Simulation summary

crystal & space group & case & theory & result & lab value \\
\hline
PaCr2B6 & Immm & - & r2SCAN & volume 9.1 Å³ per atom & - \\
TaS3 & C2/m & - & r2SCAN & volume 20.5 Å³ per atom & volume 19.46 Å³/atom (293 K, diffraction) \\
Sc$_5$ZrN$_6$ & C2/m, No. 12 & - & r2SCAN & surface energy of the lowest termination of the easiest face at the N-rich limit 1.43 J/m²; work function of the lowest termination of the easiest face at the N-rich limit 2.42 eV & - \\
LiMg$_6$GaO$_8$ & P4/mmm, No. 123 & - & r2SCAN & density 3.96 g/cm³; energy above competing phases 44 meV/atom; cohesive energy 5.08 eV/atom & - \\
TbZnGe & P63/mmc & (0001) surface & r2SCAN & surface energy 1.54 J/m² & - \\
Bi$_8$Ge$_7$NbTe$_{20}$ & Cm, No. 8 & - & r²SCAN+rVV10 & density 7.13 g/cm³; energy above competing phases 81 meV/atom; cohesive energy 3.09 eV/atom & - \\
NaLi$_2$BO$_3$ & Pmmn, No. 59 & - & r2SCAN & shear modulus 28 GPa; Young's modulus 71 GPa & - \\
ZrCuSi & Pnma & (101) surface & r2SCAN & work function 3.47 eV & - \\
NiNb$_4$Se$_8$(0001) surface & P6$_3$/mmc, No. 194 & - & r²SCAN+rVV10 & surface energy 0.57 J/m² & - \\
anticotunnite dimagnesium silicide & - & $\mathrm{H_{i}}$ & r2SCAN & change of the cell's net moment with one H atom added 0.00 μB & - \\
fergusonite terbium orthoniobate & - & - & r2SCAN & formation energy -3.48 eV per atom & - \\
Cu$_2$HgSiS$_4$ & Pmn2$_1$, No. 31 & - & HSE06 & energy of the cheapest swap of two unlike atoms 0.37 eV & - \\